Computed values

| formula | space group | system | method | remark | calculated band-gap energy [eV] | measured |
|---|---|---|---|---|---|---|
| hexagonal Mn₉InGa₂ | P6̄2m | -1% (0001) biaxial strain | PBEsol | doubtful | 0.00 | - |
| wurtzite aluminum antimonide | - | -0.75% [0001] uniaxial strain | GW (G0W0 from PBE) | - | 1.47 | unstrained AlSb (sphalerite, F-43m): band gap = 1.6 eV (298 K) |
| hexagonal VNbC₂ | P6̄m2 | -2% (0001) biaxial strain | PBEsol | - | 0.00 | - |
| rhombohedral Li₇TaO₆ | R3 | +1.5% (0001) biaxial strain | HSE06@PBE | - | 6.27 | - |
| hexagonal Ti₂CO | P6̄m2 | - | PBE | - | 0.00 | - |
| orthorhombic NbW₂MoS₈ | Pmm2 | +2% biaxial strain in (010), no Poisson relaxation | PBE | - | 0.00 | - |
| WZ indium phosphide | - | - | HSE06 | - | 1.12 | InP (P63mc): band gap = 1.42 eV (nanostructure, 300 K, photoluminescence) |
| orthorhombic MgZnO₂ | Cmmm | initial structure: Cmmm, form 1 | GW (G0W0 from PBEsol) | - | 3.71 | MgZnO2 (alloy, P63mc): band gap = 4.5 eV (film) |
| Fe | Fm-3m | +1.6% biaxial strain in the (001) plane, other dimensions held | r2SCAN | doubtful | 0.00 | unstrained Fe (Im-3m): band gap = 0 eV (a metal, no gap) |
| rhombohedral CsCoCl₃ (cesium cobalt trichloride) | R3̄m | fixed CsMnCl₃ cell | WC | - | 0.00 | - |
| tetragonal Pb₂TiZrO₆ | P4/mmm | - | PBE | - | 1.69 | - |
| cubic GeSiO₄ | F4̄3m | - | r2SCAN | - | 4.96 | - |
| tetragonal TaTiN₂ | P4/mmm | +1.6% (001) biaxial strain | PBEsol | - | 0.00 | - |
| HfZrGe2O8 | Pmm2 | - | PBE | - | 1.02 | - |
| hexagonal NbP (niobium phosphide) | P6̄m2 | +1% (0001) biaxial strain | SCAN | - | 0.00 | unstrained NbP (non-centrosymmetric tetragonal, I41md): band gap = 0 eV (metallic, no gap) |
| monoclinic TaVO₄ | P2/m | - | HSE06 | not the ground state | 1.99 | - |
| rhombohedral K₂TaSbO₆ | R3̄ | fixed Ag₂TaSbO₆ cell | PBE | - | 2.89 | - |
| tetragonal NaAuCl₂ | P4/mmm | - | WC | - | 0.00 | - |
| HgZnGa4S8 | C2 | at 1.5 GPa | revPBE | - | 1.81 | - |
| Sr2ZrHfO6 | P4/mbm | - | HSE06@PBE | - | 5.75 | - |
| monoclinic BiS₂ (bismuth disulfide) | C2/m | +2% (001) biaxial strain | PBE+D3(BJ) | - | 1.05 | unstrained BiS2 (C2/m): optical gap = 1.1 eV (at an unstated temperature, by UV-Vis-NIR spectroscopy) |
| tetragonal PbTiO₃ (lead titanate) | I4/mcm | - | mBJ | - | 2.11 | - |
| hexagonal SnSiGe₂ | P6₃mc | +1.6% biaxial strain in (0001), no Poisson relaxation | PBEsol | - | 0.00 | - |
| rhombohedral Al₂InGaO₆ | R3 | - | HSEsol | - | 4.88 | - |